Computed values

KNaF2 in R-3m by SCAN+rVV10 -> formation energy from the elements -2.63 eV per atom
N3 Sc2 Sn1 in Immm by DFT-r2SCAN -> theoretical band gap Eg 0.00 eV
Ca3GeS4 in Pmm2 by DFT-HSE06 -> theoretical smallest direct gap 1.630 eV
BiSbTe3 in P2/m by TPSSh (remark: doubtful: it includes the strain energy of another functional's geometry) -> E_mix (ref. Sb2Te3 and Bi2Te3, both R-3m) 1.765 meV per atom
Hf1 Mo2 Si6 in C222 by DFT-r2SCAN (remark: doubtful: the average over energy may be far from the value at the Fermi level itself, and can even change the other way) -> N(E) within ~0.2 eV of EF 0.232 states/eV per atom
Cd4 Se2 Sn1 Te3 in R3m by DFT (LDA) -> N(E) within ~0.2 eV of EF 0.163 states/eV per atom
As1 Nb2 Sb3 Ta2 in Pmm2 by DFT-r2SCAN -> N(E) within ~0.2 eV of EF 0.211 states/eV per atom
Ag1 Y1 in Pm-3m by DFT-PBEsol -> mean atomic volume 23.0 Å³ per atom; vs expt.: volume = 23.52 Å³/atom (diffraction)